In experiments on ZrO2 (Fm-3m), the electronic permittivity is 4.8 (cubic) and the refractive index is 2.1107 (cubic, at 1529.58 nm, 298 K, yttria-stabilised cubic zirconia). In experiments on ZrO2 (phase not stated), the size of the birefringence is 0.07. According to GGA-PBEsol, c-zirconia has a minimum optical phonon frequency ω_min at the Γ point (imaginary modes negative) of 246.5 cm^-1, a mean electronic dielectric constant ε∞ of 5.848, a n_avg (long-wavelength limit, mean over directions) of 2.418 and an optical birefringence (extraordinary minus ordinary) of 0.000.

At the SevenNet-l3i5 (machine-learned potential) level, Zn2ZrGeO6 in R3 shows a minimum optical phonon frequency ω_min at the Γ point (imaginary modes negative) of 65.84 cm^-1.

In the lab, unstrained SiC (4-layer polytype, P63mc) shows an electronic permittivity of 6.78 (along c, fit to measured refractive indices). According to GGA-PBEsol, 4H-silicon carbide in P6_3mc (+4.5% biaxial strain in the (0001) plane) has a minimum optical phonon frequency ω_min at the Γ point (imaginary modes negative) of 187.7 cm^-1 and a mean electronic dielectric constant ε∞ of 7.479.

At the SevenNet-0 (machine-learned potential) level, MgZn3Se4 in R3m shows a minimum optical phonon frequency ω_min at the Γ point (imaginary modes negative) of 40.83 cm^-1.

At the GGA-PBEsol level, Cd3Hg3Zn2Se8 in Cmm2 shows a minimum optical phonon frequency ω_min at the Γ point (imaginary modes negative) of 21.66 cm^-1.

At the PET-MAD-S 1.6 (machine-learned potential) level, YAg2InH8 in I-4 shows a minimum optical phonon frequency ω_min at the Γ point (imaginary modes negative) of 37.53 cm^-1.

According to GGA-PBEsol, CuAu-ordered InGaSb2 in P-4m2 (-1.2% uniaxial strain along [100]) has a minimum optical phonon frequency ω_min at the Γ point (imaginary modes negative) of 40.61 cm^-1.

According to GGA-PBEsol, scandium oxysulfide (Sc2O2S) in P6_3/mmc has a minimum optical phonon frequency ω_min at the Γ point (imaginary modes negative) of 100.4 cm^-1, a mean electronic dielectric constant ε∞ of 6.469, a n_avg (long-wavelength limit, mean over directions) of 2.543 and an optical birefringence (extraordinary minus ordinary) of -0.020.

At the PET-OMat-S (machine-learned potential) level, rubidium lead trichloride (RbPbCl3) in Pm-3m (at 2 GPa) shows a minimum optical phonon frequency ω_min at the Γ point (imaginary modes negative) of -38.64 cm^-1.

According to r²SCAN, ThBi2 in P4/nmm (at 1 GPa) has a minimum optical phonon frequency ω_min at the Γ point (imaginary modes negative) of 41.60 cm^-1.

According to CHGNet 0.3.0 (machine-learned potential), MgZn5Se3Te3 in P3m1 (+2.25% shear strain between [11-20] and [0001]) has a minimum optical phonon frequency ω_min at the Γ point (imaginary modes negative) of 14.81 cm^-1.

At the MACE-MPA-0 (machine-learned potential) level, AlW in Cmmm shows a minimum optical phonon frequency ω_min at the Γ point (imaginary modes negative) of 80.55 cm^-1.